First-principles data

With r²SCAN, we obtain for Ga5Y4Si2 (P2/m) an atomic volume of 21.0 Å³/atom.
Calculations on MnAgKCl4 (P2_1/m) with r2SCAN+U+rVV10 yield an atomic volume of 25.5 Å³/atom.
With r2SCAN+rVV10, we obtain for SrNaRb2Cl5 (Cmc2_1) an atomic volume of 30.0 Å³/atom.
Calculations on Hg3Te2IBr (C2/m) with r2SCAN+rVV10 yield an atomic volume of 33.1 Å³/atom. Experimentally, Hg3Te2IBr (C2) has a volume of 33.27 Å³/atom (diffraction).
With r²SCAN, we obtain for BaAl2Si2 (Pnma) an atomic volume of 23.4 Å³/atom. In the lab, it shows a volume of 23.12 Å³/atom (10 K, diffraction).
Calculations on NiV2Ti (P4mm) with r²SCAN yield an atomic volume of 13.4 Å³/atom.
With r²SCAN, we obtain for PdCdLa2O6 (P2_1/c) an atomic volume of 13.6 Å³/atom.
Calculations on Gd2MoO6 (I-42m) with r²SCAN yield an atomic volume of 14.8 Å³/atom.
Calculations on Ti3CrSe6 (R-3) with r²SCAN yield an atomic volume of 20.6 Å³/atom.
Calculations on Mg2Rh4InGe (P4/mmm) with r²SCAN yield an atomic volume of 14.7 Å³/atom.
Calculations on SnCrK2Br6 (P2_1/c) with r2SCAN+U+rVV10 yield an atomic volume of 30.9 Å³/atom.
With r²SCAN, we obtain for AgTl2TeO6 (R3) an atomic volume of 14.6 Å³/atom.
Calculations on K2Po5 (C2/m) with r2SCAN+rVV10 yield an atomic volume of 40.0 Å³/atom.
Calculations on PuAuO5 (P-1) with r²SCAN yield an atomic volume of 14.6 Å³/atom.
With r²SCAN, we obtain for BaAgIn6 (P4/mmm) an atomic volume of 27.8 Å³/atom.
Calculations on arsenic monosulfide (C2/m) with r2SCAN+rVV10 yield an atomic volume of 24.3 Å³/atom. In the lab, AsS (P21/c) shows a volume of 25.00 Å³/atom (293 K, diffraction).